Simulation summary

## ordered Sr<sub>0.5</sub>Ca<sub>0.5</sub>RuO<sub>3</sub> (Imm2), -1.5% uniaxial strain along [100]
r2SCAN meta-GGA results
first-shell Ru bond distance (max.): 2.007 Å
mean transverse strain ε<sub>trans</sub>: 0.431 %

## B2NP (P3m1)
DFT-LDA results
formation energy from the elements: -0.6 eV per atom

## CuSnO<sub>2</sub> (P4mm), -1% biaxial strain in the (001) plane
optB88-vdW results
mean carrier speed at the Fermi energy: 4.931 10⁵ m/s

## alpha-GeTe (R3m)
PET-OMAD-S (machine-learned potential) results
Voigt–Reuss–Hill shear modulus: 27.26 GPa
Young's modulus (Voigt–Reuss–Hill average): 66.71 GPa
second-order elastic constant C<sub>11</sub>: 88.04 GPa
second-order elastic constant C<sub>12</sub>: 20.23 GPa
second-order elastic constant C<sub>13</sub>: 27.88 GPa
second-order elastic constant C<sub>33</sub>: 46.52 GPa
measured: shear modulus 20 GPa (resonant ultrasound spectroscopy at room temperature), Young's modulus 58.5 GPa (rhombohedral, ceramic, 300 K, derived from ultrasonic sound velocities)

## PbBi2SnO6 (P4/mmm)
PET-OMat-S (machine-learned potential) results
lowest zone-center optical phonon frequency (negative if imaginary): -197.5 cm-1

## Ti<sub>3</sub>MoSi<sub>4</sub> (Pmmm)
r2SCAN meta-GGA results
atomic volume: 14 Å3/atom

## ordered Sn<sub>0.5</sub>Si<sub>0.125</sub>Ge<sub>0.375</sub> (Cm), -3% biaxial strain in the (001) plane
PW91 results
average DOS within approximately ±0.2 eV of the Fermi level: 0.120 states/eV per atom
energy difference ΔE with respect to the unstrained lattice: 16.06 meV per atom
average in-plane stress (tensile positive): -2.987 GPa

## GeGa<sub>2</sub>S<sub>4</sub> (R-3m)
DFT-LDA results
atomic volume: 18 Å3/atom

## tellurium-I
r2SCAN meta-GGA results
remark: doubtful: the gap is so narrow that the bands may be crossed or inverted
calculated minimum direct energy gap: 0.108 eV
measured: band gap 0.34 eV (hexagonal)

## PbBr<sub>2</sub> (lead bromide), freestanding sheet
HSE06@PBE results
ionization energy: 7.5 eV

## Mo2ReS6 (Cm), -1.5% biaxial strain parallel to (001)
PBE+D3(BJ) results
average DOS within approximately ±0.2 eV of the Fermi level: 0.418 states/eV per atom
energy difference ΔE with respect to the unstrained lattice: 3.443 meV per atom
average in-plane stress (tensile positive): -2.480 GPa

## zinc-blende GeC (F-43m)
GFN1-xTB (tight binding) results
longitudinal sound speed in the polycrystalline material: 7.323 km/s
polycrystalline shear wave velocity: 4.379 km/s
θ<sub>D</sub>^el: 622.9 K

## Zr<sub>2</sub>CO (Imma)
DFT-LDA results
atomic volume: 12 Å3/atom

## H<sub>2</sub>YGaO<sub>4</sub> (Pm), -1% biaxial strain in the (001) plane
GGA-PBE results
remark: doubtful
hole conductivity effective mass (directional harmonic mean): 1.931 m0

## ordered Ge<sub>0.5</sub>Si<sub>0.5</sub>O<sub>2</sub> (F-43m)
DFT-LDA results
remark: doubtful: it includes the strain energy of another functional's geometry
formation energy from the elements: -2.2 eV per atom

## fluorite-type strontium chloride (Fm-3m), +1.5% shear strain between [110] and [001]
MACE-MPA-0+D3(BJ) (machine-learned potential) results
energy difference ΔE with respect to the unstrained lattice: 0.198 meV per atom
shear stress τ: 0.151 GPa